[HSE06@PBE] (010)-oriented orthorhombic CdP2 surface, 11.0 Å thick: calculated band gap = 1.51 eV [measured: bulk CdP2 (phase not stated): band gap = 1.93 eV (approximate)]
[PBE+D3(BJ)] SnGeBi4Se8 (space group Cm), sheet, 2 layers: calculated band gap = 0.00 eV
[HSE06@PBE] Li2SeO4 (space group Cmcm, orthorhombic): calculated band gap = 5.56 eV
[r²SCAN] ordered W0.5Mo0.5O3 (space group P4mm, tetragonal): calculated band gap = 0.38 eV
[PBEsol] (100)-oriented Ruddlesden–Popper TiLaKO4 surface, 5.7 Å thick: calculated band gap = 2.37 eV [measured: bulk TiLaKO4 (P4/nmm): band gap = 4.09 eV (powder)]
[r2SCAN+rVV10] GeSb2Se4 (space group R3m, rhombohedral): calculated band gap = 0.39 eV
[LDA] SnPb4SeS4 (space group Imm2, orthorhombic) (remark: doubtful: the gap is so narrow that the bands may be crossed or inverted): calculated band gap = 0.11 eV
[PBE0] Ga3Nb3N8 (space group Pm): calculated band gap = 3.39 eV
[LDA] MgZnO2 (space group R-3m), (11-20) surface, 6.1 Å film: calculated band gap = 0.72 eV [measured: Mg0.5Zn0.5O (alloy): band gap = 4.5 eV (film, metastable solid solution)]
[HSE06@PBE] Sb2Se3 (space group Pnma, orthorhombic), ultrathin sheet, N = 2 layers: calculated band gap = 1.20 eV [measured: bulk Sb2Se3 (Pnma): band gap = 1.2 eV (300 K)]
[PBE+D3(BJ)] La2OSe2 (space group P21/c, monoclinic): calculated band gap = 2.10 eV
[rVV10] CoSBr (space group Pmmn, orthorhombic): calculated band gap = 0.00 eV
[PW91] chalcopyrite CdGeAs2 (space group I-42d), (110) surface, 4.3 Å film: calculated band gap = 0.94 eV [measured: bulk CdGeAs2 (I-42d): band gap = 0.57 eV]
[HSEsol] ZnAlInO4 (space group R3m, rhombohedral): calculated band gap = 3.36 eV
[r²SCAN] VNbTa2N4 (space group Amm2, orthorhombic): calculated band gap = 0.00 eV
[PBEsol] Ga2AlPtEu (space group C2, monoclinic): calculated band gap = 0.00 eV
[PBE+D3(BJ)] Zr2TiSnN4Cl4 (space group Fmm2), sheet, 1 layer: calculated band gap = 1.39 eV
[r²SCAN] (11-20)-oriented CSi3 surface (space group P3m1, trigonal), 6.8 Å thick: calculated band gap = 0.00 eV
[LDA] (100)-oriented α-KHF2 surface (space group I4/mcm, tetragonal), 5.5 Å thick: calculated band gap = 7.21 eV
[PBEsol] Zn3MgSi4N8 (space group R-3m, rhombohedral): calculated band gap = 2.32 eV
[PBE] (110)-oriented Pd2CoTi3Ge3 surface (space group Amm2, orthorhombic), 7.1 Å thick: calculated band gap = 0.00 eV
[PBE0@PBE] SiO2, (0001)-oriented film, around 7 angstroms thick, outermost oxygen swapped out for sulfur: calculated band gap = 4.85 eV
[vdW-DF-cx] ordered Sc0.5In0.5N (space group C2/m, monoclinic): calculated band gap = 1.21 eV
[HSE06] ScBi2FeO6 (space group R3) (remark: not the ground state): calculated band gap = 3.33 eV